When TlZnO(AsO4) (space group Pnnm) is calculated with r²SCAN, the formation energy from the elements is -1.21 eV/atom. We ran r²SCAN on Na₆WO₄(O₂)₂ (space group P31m) and found that its theoretical direct band gap is 2.55 eV. We ran r2SCAN+rVV10 on a neutral Ag vacancy in Cs₁₂Ag₆BiTa₅Te₂₄ (space group F222) and found that its total magnetic moment difference (cell with one vacancy minus perfect cell) is 1 Bohr magnetons. We ran r²SCAN on Ti₂BO (space group I4₁/amd) and found that its ρ is 5.10 g/cm3, its E_hull (compound itself excluded from the hull) is 37 meV/atom, its cohesive energy is 6.43 eV/atom and its electronic DOS g(EF) is 0.41 per eV per atom. When K₂MgMo₃O₈ (space group R3m) is calculated with r²SCAN, the theoretical band-gap energy is 1.17 eV. When La₂InSbN₂ (space group R3m) is calculated with HSE, the theoretical band-gap energy is 1.36 eV. When TaNi₂Ru (space group Cmcm) is calculated with r²SCAN, the ρ is 12.90 g/cm3, the E_hull (compound itself excluded from the hull) is -1 meV/atom, the cohesive energy is 6.18 eV/atom and the electronic DOS g(EF) is 0.61 per eV per atom. When InAlO₃ (space group C2/m) is calculated with HSE, the cell volume per atom is 11.8 Å³/atom. We ran r2SCAN+U on NiAlO(AsO4) (space group Pnma) and found that its modulus of rigidity (G) is 75 GPa and its tensile modulus is 195 GPa. When Na₂NiRh₃Si₄(001) (space group Pmm2) (non-spin-polarized) is calculated with r2SCAN+rVV10, the γ_surf is 0.43 J/m2. We ran r²SCAN on Gd₁₆Si₇O₃₆(AsO₄) (space group P1) (remark: the magnetic order is undecided) and found that its largest atomic magnetic moment is 6.88 Bohr magnetons. We ran r²SCAN on AgBO₂(110) (space group Cc) (remark: may be polar) and found that its γ_surf is 0.45 J/m2. When a neutral O vacancy in Mn(NO₃)₂ (space group Pa3̄) is calculated with r2SCAN+rVV10, the total magnetic moment difference (cell with one vacancy minus perfect cell) is 0.00 Bohr magnetons. When antiperovskite Ni₃ZnC(310) (non-spin-polarized) is calculated with r²SCAN, the γ_surf is 1.91 J/m2. When InI (space group Fm3̄m) is calculated with HSE, the cell volume per atom is 43.6 Å³/atom. When InI (Cmcm) is measured, the volume is 37.35 Å³/atom (diffraction). When Cu5InSi2Se8 (space group C2) is calculated with r2SCANh, the theoretical energy gap including spin-orbit interaction is 1.08 eV, the ρ is 5.39 g/cm3 and the E_hull (compound itself excluded from the hull) is -1 meV/atom. When HfGa₂Al(112) (space group I4̄m2) is calculated with r²SCAN, the Ead (intact CH₄, r2SCAN) is -0.15 eV. When Cs₃CuWSeS₄ (space group P2₁/m) is calculated with GGA-PBEsol, the cell volume per atom is 34.7 Å³/atom. We ran r2SCAN+rVV10 on ordered Ge₀.₀₅Si₀.₉₅C(010) (space group Pm) and found that its CBM depth below vacuum (semi-local functional) is 3.30 eV and its semi-local DFT ionization potential (IP) is 5.84 eV. When PbAl₂O(BO₃)₂ (space group R3̄c) is calculated with r²SCAN, the formation energy from the elements is -2.67 eV/atom. When TiP₂O₇ (space group R3) is calculated with r2SCAN+U+rVV10, the cell volume per atom is 12.7 Å³/atom. We ran r²SCAN on Sc₃Co₄Al₈ (space group Fm3̄m) and found that its total magnetic moment per atom is 0.10 Bohr magnetons per atom. We ran r²SCAN on Mg2PtGa (space group P63/mmc) and found that its total magnetic moment per atom is 0.00 Bohr magnetons per atom. When spinel CdAl2O4 (space group Fd-3m) is calculated with r2SCAN+rVV10, the B0 is 199 GPa.